[vdW-DF3-opt2] Zn4SSe2Te (R3m), (11-20) face, 8.0-Å-thick slab: ionization potential = 5.72 eV
[PBEsol] Co2Au10InSn3 (Cm) (remark: doubtful: the cell and its end members may not have kept one structure): energy of mixing from CoAu5In2 and CoAu5Sn2 in the Pm structure = 2.817 meV/atom
[r2SCAN] MgHfSn2 (R-3m), (10-10) face, 4.8-Å-thick slab: work function = 4.15 eV
[MACE-MPA-0 (machine-learned potential)] Zr2S (P-3m1), chlorine replacing sulfur, 1/9 substitution: substitution energy = 1.41 eV
[GAM] Pd5Au2Al (I4/mmm), neutral aluminum vacancy, 32-site supercell, all Δμ = 0 relative to the elemental phases: formation energy = 3.80 eV
[PBEsol] Zn2SnSiN4 (Pmn2_1), (110) face, 8.4-Å-thick slab: electron affinity = 4.19 eV
[HSE06] GeO, aluminum replacing germanium in a sheet, 25% Al doping (remark: doubtful): ionization potential = 4.30 eV
[PBEsol] AuCuSi (F-43m), (110) face, 10.1-Å-thick slab: work function = 4.74 eV
[PBEsol] BaMgCuAs2 (I-4m2), (100) face, 6.3-Å-thick slab: computed band gap = 0.00 eV
[HSE06] In2Ga4PAs5 (Cm), neutral arsenic vacancy (site 3 of 5), 36-site supercell, all Δμ = 0 relative to the elemental phases (remark: doubtful: it includes the strain energy of another functional's geometry): formation energy = 4.06 eV
[HSE12s] YB4 (P4/mbm), (101) face, 5.2-Å-thick slab (remark: doubtful: it includes the strain energy of another functional's geometry): surface energy = 2.50 J/m²
[r2SCAN] BaSiTe3 (P-1), (100) face, 5.6-Å-thick slab: electron affinity = 3.53 eV
[PBEsol] LuCuO3 (Pnma), (100) surface, 12.2 Å film: computed smallest direct gap = 0.176 eV
[r2SCAN] RbGaH2 (Pnma): lattice constant a = 7.476 Å, lattice constant b = 4.485 Å, lattice constant c = 9.470 Å [observed: a = 7.454, b = 4.484, c = 9.547 Å (298 K, diffraction, on the paper's own axes)]
[rVV10] MgV2O2F8 (C2/m), sheet, 2L (remark: doubtful): mean electron effective mass = 7.49 electron masses
[revTPSS] KAuTe2 (P4/mbm), (100) face, 16.1-Å-thick slab: ionization potential = 5.18 eV
[r2SCAN] ordered Mg0.5Cd0.5S (Pmc2_1), (110) face, 14.1-Å-thick slab: ionization potential = 6.44 eV
[AM05] GeS2 (I-42d), beryllium replacing germanium, 1/10 substitution: computed widest gap near the Fermi level = 2.130 eV, computed gap between filled and empty levels = 0.226 eV [observed: undoped GeS2 (amorphous): optical gap = 3.2 eV (298 K, approximate)]
[PBEsol+U] SrMnF6 (R-3m): bulk modulus = 67 GPa
[PET-MAD-S 1.6+D3(BJ) (machine-learned potential)] CuAg3Cd2Ge2Te8 (C2): bulk modulus = 46 GPa
[r²SCAN+SOC] MoRh6Sn (P4/mmm), bismuth replacing tin, 1/4 substitution (remark: doubtful: it includes the strain energy of another functional's geometry): substitution energy = 1.46 eV
[mBEEF] MgSc2B6 (P6/mmm): density of states within about 0.2 eV of the Fermi level = 0.173 states/eV per atom
[r2SCAN] Sc5Co4Pd (P4/mmm), (101) face, 9.1-Å-thick slab: computed band gap = 0.00 eV
[TM] SrMg2Rh2 (I4/mmm) (remark: doubtful: it includes the strain energy of another functional's geometry): formation energy = -0.16 eV per atom
[PBEsol] TiCo2Al5 (I4/mmm), neutral aluminum vacancy (13-fold site), 32-site supercell, all Δμ = 0 relative to the elemental phases: formation energy = 3.08 eV
[PBEsol] Hf4Co7Ge6 (Im-3m), indium replacing hafnium, 1/8 substitution: density of states within about 0.4 eV of the Fermi level = 0.506 states/eV per atom
[PBEsol] Fe5Pt4Ni4 (P-1), cobalt replacing iron (next to 4 Fe, 3 Ni and 5 Pt), 1/10 substitution: lattice constant a = 3.635 Å, lattice constant b = 6.892 Å, lattice constant c = 6.888 Å, mean distance from the doped site to its 12 nearest neighbours = 2.592 Å, change in volume per atom = -0.397 %
[r2SCAN] δ-AuSn (P63/mmc), Pd substituting for Au, 1 in 16: lattice constant a = 4.335 Å, lattice constant c = 5.606 Å, mean distance from the doped site to its 8 nearest neighbours = 2.792 Å, change in volume per atom = -0.836 %
[MS-PBEl] Rb2AsP2 (Fmmm), neutral P-on-As antisite, 50-atom cell, from the pure elements (remark: doubtful: it includes the strain energy of another functional's geometry): formation energy = -0.17 eV
[HSE06] Sc4TiO4Se4 (C2/m), (001) face, 16.2-Å-thick slab (remark: doubtful: it includes the strain energy of another functional's geometry): surface energy = 0.80 J/m²
[PBEsol] Hf4Ti2Al3C3 (C2/c), N substituting for C (site 2 of 2), 1 in 6 (remark: doubtful): substitution energy = -2.01 eV
[PBEsol] Pb4Sn2S2TeSe3 (Amm2): volume = 28.0 Å³ per atom